First-principles data

Crystal	Space group	Case	Theory	Remark	Formation energy [eV per atom]	observed
LaPdGe2	Cmcm	-	PBEsol	-	-0.89	-
Ir2GaGe	P2_1/c	superlattice, 2/2 stacking	MS-B86bl	doubtful: it includes the strain energy of another functional's geometry	-0.31	-
ordered GeHf0.5Zr0.5O3	Pc	superlattice, 2/2 stacking	HSE06	-	-2.58	-
NaLiPbGeBr3Cl3	R3	superlattice, 1/1 stacking	PBEsol+D3	doubtful: it includes the strain energy of another functional's geometry	-1.41	-
TaSe2 (tantalum(IV) selenide)	-	2D slab	LDA	doubtful: it includes the strain energy of another functional's geometry	-0.74	-
Hf4Co2NiPt	Pm	superlattice, 1/1 stacking	MACE-MPA-0 (machine-learned potential)	-	-0.62	-
TaMn2B	Cmcm	-	HSE06	-	0.37	-
HfTaCr4	F-43m	-	RPA@r²SCAN	-	-0.14	-
MoWB	P4/mbm	superlattice, 1/1 stacking	BLYP	doubtful: it includes the strain energy of another functional's geometry	-0.19	-
CuNiAlB2	Cmmm	1 + 1 superlattice	PET-OMat-S (machine-learned potential)	-	0.02	-
CaLaCu2Ge4	Amm2	-	PBEsol	-	-0.56	-
GdTi2Ir2	I4/mmm	-	HSE06	doubtful: it includes the strain energy of another functional's geometry	-0.91	-
Co3Pt	Pmmn	-	PET-OMat-S (machine-learned potential)	-	-0.08	-
YAsTe	Pnma	-	PBEsol	-	-1.21	-
Na2RhSbSe4	P2_1/m	superlattice, 2/2 stacking	LDA	doubtful: it includes the strain energy of another functional's geometry	-0.62	-
L12 PtCu3	-	-	r²SCAN-L	doubtful: it includes the strain energy of another functional's geometry	-0.13	formation enthalpy = -43.2 kJ/mol, or -0.112 eV per atom
ordered ZnPbP0.5Sb0.5Bi	P1	-	PET-OMat-S (machine-learned potential)	-	0.09	-
antiperovskite Sr3SnO	Pm-3m	-	SevenNet-0 (machine-learned potential)	-	-1.55	-
Hf4Ni	I4/mmm	-	OFR2	doubtful: it includes the strain energy of another functional's geometry	-0.16	-
ordered Hf0.5Zr0.5SiSe4	I-4	-	PET-OMAD-S (machine-learned potential)	-	-0.71	-
SiP	-	sheet	LDA	-	-0.11	-
full-Heusler Fe2TiGe	Fm-3m	-	SCAN+rVV10	doubtful: it includes the strain energy of another functional's geometry	-0.51	-
MnCoNi2	P4/mmm	-	rSCAN	doubtful: it includes the strain energy of another functional's geometry	-0.10	-
HfZrCoNi	Amm2	-	SevenNet-0 (machine-learned potential)	-	-0.44	-
HfRhPdAg	Pmmm	-	PBEsol	-	-0.64	-
Ag4SbBi	F-43m	-	PET-OMAD-S (machine-learned potential)	-	0.07	-
Rb2ZrI3Br3	R-3m	superlattice, 2/2 stacking	LDA	-	-2.01	-
Pd4AgAuSn2	P4/nmm	2 + 2 superlattice	PBEsol	-	-0.41	-
Ti2Co4IrPt	P4/mmm	superlattice, 1/1 stacking	HSE06	doubtful: it includes the strain energy of another functional's geometry	-0.21	-
TiZrSSe3	Pm	-	r²SCAN+D3(BJ)	-	-1.50	-
Mg3Cd3SeSTe4	Cm	superlattice, 1/1 stacking	revTPSS	doubtful: it includes the strain energy of another functional's geometry	-0.74	-
ScInNb2O8	P2_1	superlattice, 2/2 stacking	r2SCAN	-	-2.87	-